First-principles data

Within r2SCANh, AgIn8GaAl6O24 (Amm2) is found to have a formation energy of -2.3 eV per atom.
Within r2SCAN+rVV10, GeSi2Sn (I-42d) is found to have a formation energy of 0.1 eV per atom.
Within r²SCAN, Mg35P (P-6m2) is found to have a formation energy of 0.0 eV per atom.
As2Se3 (R3) was studied in r2SCAN+rVV10, where its formation energy equals -0.1 eV per atom. In experiments on As2Se3 (P21/c), the formation enthalpy is -86.11 kJ/mol, or -0.1785 eV/atom (powder, 298.15 K, fluorine combustion calorimetry).
Within r²SCAN, ThGa2Si2 (P63/mmc) is found to have a formation energy of -0.3 eV per atom.
CsLa2PS2 (R-3m) was studied in r2SCAN+rVV10, where its formation energy equals -2.1 eV per atom.
Ge10MoNaSe4Te8 (P3m1) was studied in HSEsol, where its formation energy equals -0.2 eV per atom.
BaO4SrTi (P4/nmm) was studied in r²SCAN, where its formation energy equals -3.3 eV per atom. Experimentally, BaO4SrTi (phase not stated) has a formation enthalpy of -2276.1 kJ/mol.
Within r2SCAN+rVV10, Sn (Cmcm) is found to have a formation energy of 0.1 eV per atom. In the lab, Sn (gray, Fd-3m) shows a formation enthalpy of -2.1 kJ/mol (298 K, relative to white Sn).
Within r²SCAN, Au3CsSr2 (Cmcm) is found to have a formation energy of -0.7 eV per atom.
Within r²SCAN, Bi7Cs3O9Te3 (P-3) is found to have a formation energy of -1.2 eV per atom.
Within r²SCAN, MnBeZn14Ge16As24P8 (P1) is found to have a formation energy of -0.2 eV per atom.
Au2Hg2Pd9Sb2Sn (Cmmm) was studied in r²SCAN, where its formation energy equals -0.3 eV per atom.
Within r2SCAN+rVV10, AlSbO4 (I41md) is found to have a formation energy of -2.4 eV per atom.
Ca2MgO6W (P21/c) was studied in HSE06, where its formation energy equals -2.8 eV per atom.
Within r²SCAN, CsNb2O4 (Pmm2) is found to have a formation energy of -2.6 eV per atom.
Within r²SCAN, Hf3MoN6 (Ia-3) is found to have a formation energy of -1.4 eV per atom.
Within r²SCAN, N8Re2Zn5 (I-4m2) is found to have a formation energy of -0.1 eV per atom.
Within r²SCAN, CoGeSc (Pnma) is found to have a formation energy of -0.7 eV per atom.
Within r²SCAN, InO6PaSr2 (P21/c) is found to have a formation energy of -3.1 eV per atom.
Si2Te (Cmcm) was studied in r2SCAN+D4, where its formation energy equals 0.0 eV per atom.
Cd2P5 (F-43m) was studied in r²SCAN, where its formation energy equals -0.1 eV per atom.
Within r2SCAN+U, SrV11As8O35 (P4) is found to have a formation energy of -2.1 eV per atom.
Within r²SCAN, K2O11Sb4 (C2/m) is found to have a formation energy of -1.7 eV per atom.
Within r2SCAN+D4, Al2Te4Zr (P-3m1) is found to have a formation energy of -0.6 eV per atom.
AlBa2NaO4 (P213) was studied in r²SCAN, where its formation energy equals -2.7 eV per atom.
Al2Cr10Rh3 (I4/mmm) was studied in r²SCAN, where its formation energy equals -0.2 eV per atom.
Within r²SCAN, Gd15Ti9O40 (Pm) is found to have a formation energy of -3.6 eV per atom.
Within HSE06, perovskite GaO3Y (Pnma) is found to have a formation energy of -2.8 eV per atom.
Mg2Zn (P63/mmc) was studied in r²SCAN, where its formation energy equals 0.0 eV per atom.
Within r²SCAN, Al8O24ThY7 (Pm) is found to have a formation energy of -3.6 eV per atom.
Within r²SCAN, Al2Cd2S5 (P-3m1) is found to have a formation energy of -1.0 eV per atom.